rock-salt TiN (Fm$\bar{3}$m), uniaxial [001] strain of +3%, laterally clamped by GGA-PBE (remark: without LO-TO splitting) => top optical phonon 497 cm⁻¹
La$_2$ScTiO$_6$ (P4/mmm), at a pressure of 6 GPa by GGA-PBEsol => net moment 0.00 μB per atom
ordered Hf$_{0.25}$Zr$_{0.75}$O$_2$ (P$\bar{4}$2m), ε$_{biax}$ = -3% in the (110) plane by RPBE => calculated band gap 4.07 eV
Ga$_2$AlPAs$_2$ (Imm2), ε$_{biax}$ = -0.5% in the (001) plane by GGA-PBE => lattice constant a 3.985 Å, lattice constant b 11.95 Å, lattice constant c 5.683 Å, density 4.260 g/cm³, mean distance to the nearest neighbour 2.419 Å, shortest distance from P to its first shell of neighbours 2.390 Å
RhAl (Pm-3m), on the lattice of NiAl by GGA-PBE => density of states within about 0.2 eV of the Fermi level 0.222 states/eV per atom, mean Fermi velocity 6.452 10⁵ m/s
fluorite-type CoSi$_2$ by r²SCAN => volume 12.5 Å³ per atom [measured: volume 12.87 Å³/atom (diffraction)]
Ge2SbGaTe5 (P3m1), +1.6% biaxial strain in the (0001) plane by DFT-LDA (remark: doubtful) => density of states within about 0.2 eV of the Fermi level 0.238 states/eV per atom
HfMoN$_2$ (P$\bar{3}$m1), ε$_{biax}$ = -1.5% in the (0001) plane by GGA-PBE => calculated band gap 0.00 eV
rock-salt CaS (Fm$\bar{3}$m) by PET-OMAD-S (machine-learned potential) (remark: without LO-TO splitting) => top optical phonon 229 cm⁻¹ [measured: highest zone-centre phonon 232 cm⁻¹ (infrared spectroscopy)]
YIn$_2$N$_3$ (C2/c), ε$_{biax}$ = -3% in the (001) plane by r²SCAN (remark: doubtful) => hole mass (harmonic mean over directions) 0.692 m_e
Ga4TeSe2S (R3m) by PBE+D3(BJ) => calculated smallest direct gap 0.543 eV
GeBiSbTe₄ (#166) by r2SCAN+rVV10 => hole mass (harmonic mean over directions) 0.125 m_e